higher manganese silicide Mn$_{4}$Si$_{7}$, +1.6% uniaxial deformation along [001]
functional: HISS
calculated smallest direct gap: 1.454 eV
experimental value: Mn4Si7 (P-4c2): smallest direct gap = 0.9 eV (film, optical absorption)

VCrMoMn in P42/mmc
functional: DFT (PBEsol)
average volume per atom: 12 Å³/atom

Fe5 Ni1 Pt4 in No. 47, +3.6% (001) biaxial strain
functional: MACE-MPA-0 (machine-learned potential)
average volume per atom: 14 Å³/atom

Al1 Ca1 Ge1 in No. 187
functional: LDA+SOC
DOS near E$_{F}$ (about ±0.2 eV): 0.352 states/eV per atom
average band velocity magnitude at E$_{F}$: 6.698 10⁵ m/s

ilmenite NiTiO3 in R-3, -2% uniaxial strain along [0001]
functional: hybrid DFT (HSE06)
net magnetization: 0.4 μ_B/atom
experimental value: unstrained NiTiO3 (R-3): saturation moment per atom = 0.446 μB (in a saturating field, 1.5 K, pulsed-field magnetisation)

Ge1 Li2 Te3 in No. 8, ordered Cm structure
functional: PBEsol+D3(BJ)
remark: doubtful: it includes the strain energy of another functional's geometry
formation enthalpy: -0.4 eV/atom

Br2 Pd1 S6 in No. 2, +0.5% uniaxial deformation along [001]
functional: rev-vdW-DF2
average volume per atom: 23 Å³/atom

BaNa2GeSSe3 in Cm, -1% biaxial strain in the (001) plane
functional: DFT (PBEsol)
directionally averaged hole effective mass (harmonic mean): 0.923 m_0
strain-induced change in total energy: 1.104 meV/atom
mean in-plane stress σ$_{∥}$ (positive = tensile): -0.530 GPa

Al1 O1 Zr3 in No. 63, +1.5% (001) biaxial strain
functional: HSE12
DOS near E$_{F}$ (about ±0.2 eV): 0.375 states/eV per atom
strain-induced change in total energy: 6.189 meV/atom
mean in-plane stress σ$_{∥}$ (positive = tensile): 3.800 GPa

Ag3 Ti2 in No. 63
functional: DFT (r2SCAN)
DOS near E$_{F}$ (about ±0.2 eV): 0.513 states/eV per atom
spin polarization near the Fermi level: -2.83 %
maximum local spin moment: 1.001 Bohr magnetons

Ge1 S3 Sr2 in No. 15, with the lattice vectors of Sr$_{2}$SnS$_{3}$
functional: DFT (PBEsol)
calculated VBM–CBM gap: 2.3 eV

Hg3 Pb1 S1 Se3 in No. 156, -4.5% (0001) biaxial strain
functional: optB88-vdW
average volume per atom: 30 Å³/atom

C2 Fe2 Sm1 in No. 139
functional: DFT (PBEsol)
B$_{0}$: 143 GPa

Cu15 Ir1 in No. 187
functional: SevenNet-0 (machine-learned potential)
elastic constant C$_{44}$: 38.25 GPa
ν$_{H}$: 0.365
longitudinal wave speed c$_{L}$ in a polycrystal: 4.577 km/s
transverse sound velocity v$_{t}$ of the polycrystalline aggregate: 2.107 km/s
elastic Debye temperature θ$_{D}$: 308.4 K

Ac1 Ag1 Bi2 Li2 in No. 164
functional: SevenNet-0 (machine-learned potential)
elastic constant C$_{11}$: 51.35 GPa
elastic constant C$_{12}$: 29.01 GPa
elastic constant C$_{13}$: 34.75 GPa
elastic constant C$_{33}$: 48.82 GPa
elastic constant C$_{44}$: 7.15 GPa

blue gold (AuIn$_{2}$)
functional: SCAN
DOS near E$_{F}$ (about ±0.2 eV): 0.289 states/eV per atom
average band velocity magnitude at E$_{F}$: 12.66 10⁵ m/s